Computed values

| formula | symmetry | system | theory | remark | result | experimental value |
|---|---|---|---|---|---|---|
| C16H4F6P2Te2 | P-1 | - | vdW-DF | - | electron effective mass m* 5.93 mₑ | - |
| tetragonal Ca3Sc2O6 | I4/mmm, no. 139 | - | DFT-PBEsol | - | lowest ω_opt(Γ) (< 0 if imaginary) -108.1 cm^-1; mean high-frequency relative permittivity 4.149; long-wavelength index of refraction (isotropic average) 2.037; double refraction (n_e − n_o) -0.008 | - |
| tetragonal Co5Pd | P4/mmm, no. 123 | -1.5% isotropic strain within the (110) plane | DFT-PBEsol | - | electronic density of states near the Fermi level (within about 0.2 eV) 1.119 states/eV per atom; spin polarization around the Fermi energy -72.04 %; maximum atom-resolved spin moment 1.691 Bohr magnetons; mean in-plane normal stress in the tension-positive convention -4.847 GPa | - |
| zinc-blende cadmium(II) telluride | - | - | DFT-r2SCAN | - | mean atomic volume 35.3 A^3/atom | volume = 34.01 Å³/atom (diffraction) |
| hexagonal Mn3Ge | P63/mmc, no. 194 | - | HISS | - | magnetic moment per atom 2.65 Bohr magnetons per atom | Mn3Ge (D0_22, I4/mmm): saturation moment per atom = 0.23 μB (298 K, composition Mn3.4Ge) |
| NaMnAs | P4/nmm | at 4.5 GPa | DFT-PBEsol | - | mean atomic volume 16.2 A^3/atom | - |
| orthorhombic diindium trioxide | Cmc21, no. 36 | - | r2SCAN+rVV10 | - | theoretical E_g (direct) 1.680 eV | In2O3 (cubic, Ia-3): band gap = 2.8 eV |
| cubic BaCaTaNbO6 | F-43m, no. 216 | - | DFT-r2SCAN | - | mean atomic volume 13.3 A^3/atom | - |
| tetragonal PdNiSn2 | P4mm, no. 99 | - | sX-LDA | - | theoretical electronic band gap 0.00 eV | - |
| trigonal CoPtNi | P3m1, no. 156 | +3% isotropic strain within the (11-20) plane | DFT-PBEsol | doubtful | strain energy per atom 30.30 meV atom⁻¹ | - |
| orthorhombic CdPbBiSb | I212121, no. 24 | - | DFT-r2SCAN | - | theoretical electronic band gap 0.00 eV | - |
| 2H-niobium(IV) sulfide | - | -0.75% uniaxial strain parallel to [1-100] | r2SCAN+D3(BJ) | - | average lateral strain 0.190 % | - |
| tetragonal Ba2Sr2Zn | I4/mmm, no. 139 | +0.75% uniaxial strain parallel to [100] | AM05 | - | electronic density of states near the Fermi level (within about 0.2 eV) 0.962 states/eV per atom; strain energy per atom 0.044 meV atom⁻¹; axial stress under uniaxial loading (tensile positive) 0.167 GPa | - |
| Li3PuO4 | I4/mmm | - | r2SCAN+SOC | doubtful | electronic density of states near the Fermi level (within about 0.2 eV) 0.217 states/eV per atom | - |
| orthorhombic C2As2Te3 | Pnma, no. 62 | - | r2SCAN+rVV10 | - | crystal density 4.477 g/cm3; mean nearest-neighbour (NN) spacing 1.943 Å; lattice parameter a 11.58 Å; unit cell dimension b 15.12 Å; cell length c 4.718 Å; first-shell ⟨d⟩ at the As site 1.721 Å | - |
| tetragonal Al7N5P2 | I-4m2, no. 119 | - | PET-MAD-S 1.6 (machine-learned potential) | - | bulk modulus K 156 GPa | - |
| monoclinic C2H5N3O3 | Cc, no. 9 | at 1 GPa | HSE06+D3(BJ) | - | theoretical E_g (direct) 4.808 eV | - |
| orthorhombic TaPd2 | Immm, no. 71 | - | vdW-DF-cx | - | electronic density of states near the Fermi level (within about 0.2 eV) 0.589 states/eV per atom; mean Fermi velocity ⟨v_F⟩ 5.167 10⁵ m/s | - |
| monoclinic NaScAs2O7 | C2, no. 5 | +2% isotropic strain within the (001) plane | PBE0-1/3 | - | theoretical electronic band gap 7.31 eV | - |
| tetragonal Mg2Pb2SnSe5 | I4/mmm, no. 139 | - | DFT-HSE06 | - | theoretical E_g (direct) 0.622 eV | - |
| tetragonal TaNi6Cd | P4/mmm, no. 123 | biaxially strained by -3% in the (001) plane, cell otherwise fixed | DFT-PBEsol | - | R(589 nm) 66.37 %; index of refraction at 589 nm 2.704; absorption index k at 589 nm 4.294; index of refraction at 193 nm 1.237; absorption index k at 193 nm 2.102 | - |
| tetragonal ZnInAlTe4 | I-4, no. 82 | - | PET-OMAD-S (machine-learned potential) | - | lowest ω_opt(Γ) (< 0 if imaginary) 54.64 cm^-1 | - |
| Tl2Se5 | C2/m | - | PET-MAD-S 1.6 (machine-learned potential) | without LO-TO splitting | highest-frequency Γ mode without LO–TO splitting 253 cm^-1 | - |
| Ti2InN MAX phase | - | -0.8% isotropic strain within the (10-10) plane | DFT-PBEsol | - | mean atomic volume 13.9 A^3/atom | - |